Simulation summary

Compound & Space group & Case & Theory & Remark & Result & experimental value \\
\hline
Pb4Po3Te & #221 & - & HSE06 & - & bulk modulus 40 GPa & - \\
Pb4SnSe3Te2 & #166 & - & LDA & doubtful: the gap is so narrow that the bands may be inverted & effective mass of electrons 0.10 mₑ & - \\
SnGeCSi5 & #16 & uniaxial strain ε = -3% along [001] & r²SCAN & - & V/N 18.7 A^3/atom & - \\
BaCaAsH & #186 & at the lattice parameters of BaCaPH & PBEsol & - & elastic stiffness coefficient c33 40.22 GPa; elastic stiffness coefficient c44 22.70 GPa; ν_H 0.316; polycrystalline longitudinal sound velocity 3.937 km/s; transverse sound velocity v_t of the polycrystalline aggregate 2.043 km/s; θ_D from the mean sound velocity 231.0 K & - \\
C8H9ClN2O3 & #2 & - & HSE06+D3 & - & calculated smallest valence-to-conduction band gap at the same k-point 4.357 eV & - \\
CrPt12Zn3 & P4/mmm & -1.5% biaxial strain in the (001) plane & HLE17 & - & DOS near E_F (about ±0.4 eV) 0.849 states/eV per atom; degree of spin polarisation around E_F 10.45 %; highest spin moment of any atom 3.831 Bohr magnetons & - \\
AgHg2GaTe4 & #82 & - & PBEsol & - & elastic stiffness coefficient c44 22.16 GPa; ν_H 0.345; polycrystalline longitudinal sound velocity 3.069 km/s; transverse sound velocity v_t of the polycrystalline aggregate 1.492 km/s; θ_D from the mean sound velocity 157.0 K & - \\
Ta2Sn3S2Se8 & #156 & - & LDA & - & DOS near E_F (about ±0.4 eV) 0.304 states/eV per atom & - \\
V2S5 & #59 & - & HSE06+D3(BJ) & - & V/N 23.4 A^3/atom & - \\
In3CuO & #127 & at the lattice parameters of Sc3CuO & LDA & - & DOS near E_F (about ±0.2 eV) 0.285 states/eV per atom & - \\
Y2CuO4 & I4/mmm & - & SevenNet-l3i5 (machine-learned potential) & - & formation enthalpy -2.66 eV per atom & - \\
ZrNb2Pt & Ama2 & - & r²SCAN & - & DOS near E_F (about ±0.2 eV) 0.607 states/eV per atom & - \\
MoRh2Co & Cmcm & - & r²SCAN & doubtful & net spin moment 0.35 μ_B/atom & - \\
Pd2Te3 & #166 & - & rev-vdW-DF2 & - & V/N 23.8 A^3/atom & - \\
Ba3Sc2Cu2O5S2 & #139 & - & vdW-DF-cx & - & calculated electronic band gap 1.91 eV & band gap 3.24 eV (powder, diffuse reflectance) \\
PdAuIn4 & P4/mmm & - & r²SCAN & - & DOS near E_F (about ±0.2 eV) 0.315 states/eV per atom & - \\